First-principles data

[DFT (PBEsol)] orthorhombic Zn₂CdO₃ in Imm2: atomic volume = 13.0 Å³/atom
[revTPSS] tetragonal Zn₃PbO₄ in P-4m2: reciprocal of the direction-averaged inverse hole effective mass = 1.382 mₑ
[PET-MAD-S 1.6 (machine-learned potential)] Li3BiS4 in I-42m: bulk elastic modulus = 30 GPa
[DFT (PBEsol)] orthorhombic Au₂BaSiTe₄ in I222 (remark: without LO-TO splitting): highest Γ-point phonon frequency = 342 cm^-1
[r2SCAN+rVV10] rock salt magnesium telluride: structural energy difference relative to the R3m form = 41.82 meV atom⁻¹
[DFT (PBEsol)] tetragonal Cu₂CaSiS₄ in I-42m (remark: doubtful: two programs disagree under PBEsol): electron band mass = 0.60 mₑ
[HSE06 hybrid DFT] trigonal ordered Ga₀.₇₅Al₀.₂₅P in P3m1, cell parameters taken from Ga₃AlAs₄: calculated E_g^dir = 1.868 eV
[r2SCAN meta-GGA] orthorhombic TiNaKRbOF₅ in Imm2: average distance from Rb to its 12 nearest neighbors = 2.972 Å
[HSE06 hybrid DFT] CaAlIn in I4/mmm (remark: doubtful: it includes the strain energy of another functional's geometry): E_form = -0.28 eV/atom
[DFT (PBEsol)] monoclinic ScGaK₂O₄ in P2/m: total (electronic + ionic) dielectric constant = 16.1
[DFT (PBEsol)] tetragonal InCuSiSe₄ in I-4: atomic volume = 24.4 Å³/atom
[DFT (PBEsol)] orthorhombic Ga₃CuSr₂ in Pmm2: lowest Γ-point phonon frequency excluding acoustic modes (imaginary reported as negative) = 82.36 cm^-1, electron-phonon coupling constant λ = 0.619, electron mean free path (EMFP) at 300 K = 4.218 nm
[DFT (PBEsol)] rhombohedral BN (boron nitride) in R3m: calculated bandgap = 5.05 eV; vs experimental value: BN (phase not stated): band gap 6.4 eV (300 K, indirect)
[HSEsol] monoclinic ZrSe₂ (zirconium diselenide) in P2₁/m, cell parameters taken from ZrS₂: calculated E_g^dir = 0.929 eV; vs experimental value: unstrained ZrSe2 (P-3m1): smallest direct gap 1.61 eV
[r2SCAN meta-GGA] Al2ScSn in P4/mmm (remark: doubtful): average electron speed at the Fermi level = 6.368 10⁵ m/s
[N12] AuBiS2 in R-3m, -0.75% biaxial strain in the (0001) plane: calculated bandgap = 0.84 eV
[rMS-RPBEl] orthorhombic ordered Sn₀.₃₇₅Si₀.₁₂₅Ge₀.₅ in Pmm2, 6 GPa: density of electronic states g(E) within roughly 0.2 eV on either side of the Fermi level = 0.039 states/eV per atom
[DD-r2SCANH] Cs2OsO2F4 in C2/m, +2.4% uniaxial strain along [001]: calculated bandgap = 5.65 eV
[rVV10] triclinic GaAuTe₂ in P1: atomic volume = 29.1 Å³/atom
[rMS-RPBEl] tetragonal NiTi₃ in P4/mmm: E_form = -0.20 eV/atom
[r2SCAN meta-GGA] rhombohedral ordered Ta₁.₅Nb₁.₅Pt in R32 (remark: doubtful: the average over energy may be far from the value at the Fermi level itself, and can even change the other way): density of electronic states g(E) within roughly 0.2 eV on either side of the Fermi level = 1.101 states/eV per atom
[DFT (PBEsol)] rhombohedral W₃P₂N in R32: bulk elastic modulus = 284 GPa
[DFT (PBEsol)] monoclinic BiIn₆Sb₂Te₂Se in C2/m (remark: doubtful: the cell and its end members may not have kept one structure): ΔH_mix relative to In₆Sb₃Te₂Se (C2/m) and In₆Bi₃Te₂Se (C2/m) = -0.486 meV atom⁻¹
[GW (G0W0 from r2SCAN)] orthorhombic SnZrO₄ in Cmmm, 1/1 superlattice: calculated bandgap = 4.07 eV